At the DFT-LDA level, pyrargyrite silver thioantimonite (+1.2% biaxial strain in the (0001) plane) shows a cell parameter a of 10.57 angstrom, a c-axis lattice parameter of 8.897 angstrom, a crystal density of 6.273 g/cm3, a mean nearest-neighbour distance of 2.406 angstrom, a shortest Ag nearest-neighbour distance of 2.389 angstrom and a maximum distance from Ag to its first-shell neighbors of 2.632 angstrom. In experiments on unstrained Ag3SbS3 (R3c), a = 11.047, c = 8.719 Å. In experiments on unstrained Ag3SbS3 (pyrargyrite, R3c), the density is 5.8 g/cm³ (specific gravity, rounded).

At the PET-OMAD-S (machine-learned potential) level, ordered Ta0.25Nb0.75P (space group Pmm2) shows a minimum optical phonon frequency ω_min at the Γ point (imaginary modes negative) of 76.31 1/cm.

According to SCAN, PtPdSi2 (space group Pmn21) (-4.5% uniaxial strain along [100], other dimensions held) has an average DOS within approximately ±0.2 eV of the Fermi level of 0.258 states/eV per atom.

At the r2SCAN meta-GGA level, antiperovskite Co3ZnN (no spin) shows an average DOS within approximately ±0.4 eV of the Fermi level of 1.150 states/eV per atom.

At the r2SCAN meta-GGA level, ordered PtGe0.125Si0.875 (space group Pm) (-0.75% biaxial strain in the (010) plane) shows a mean atomic volume of 15.2 Å3/atom.

According to WC, a two-dimensional crystal of Ti2GeO2 has a calculated energy gap of 0.00 eV.

According to DFT-LDA, diarsenic trisulfide (As2S3) (space group P-1) (-0.75% uniaxial strain along [100]) (remark: doubtful: it includes the strain energy of another functional's geometry) has a strain energy of -0.004 meV per atom.

According to DFT (PBE), TaMoO4 (space group P21/c) has a largest local spin magnetic moment μ_spin of 2.362 Bohr magnetons.

At the PBE+D3(BJ) level, AuCuSn2 (space group R-3) (+1% biaxial strain in the (0001) plane) shows an average DOS within approximately ±0.4 eV of the Fermi level of 0.325 states/eV per atom.

According to DFT-LDA, In4AlP2Sb3 (space group R3m) has a mean atomic volume of 29.0 Å3/atom.

At the MACE-MPA-0 (machine-learned potential) level, ScPb2TaO6 (space group Pmm2) shows a mean atomic volume of 14.2 Å3/atom.

At the SCAN level, AgLiTa2O6 (space group Cmmm) (at 12 GPa) shows a CBM effective mass of 0.42 m_0.

At the DFT (PBE) level, NiAs-type molybdenum mononitride (space group P63/mmc) (-3% uniaxial strain along [0001]) shows a mean transverse strain ε_trans of 0.925 %.

At the r2SCAN meta-GGA level, Pb3Hg3S2Se4 (space group P4mm) (remark: doubtful) shows an average DOS within approximately ±0.4 eV of the Fermi level of 0.188 states/eV per atom.

At the rev-vdW-DF2 level, boron nitride (BN) (space group P-6m2) (-1.6% biaxial strain in the (0001) plane) shows a minimum optical phonon frequency ω_min at the Γ point (imaginary modes negative) of 48.21 1/cm.

According to MACE-MPA-0 (machine-learned potential), Zr2TiNbC2Si2 (space group Pmm2) (+1.6% biaxial strain in the (010) plane) has a strain energy of 5.142 meV per atom and a ⟨σ_∥⟩ (tension positive) of 3.293 GPa.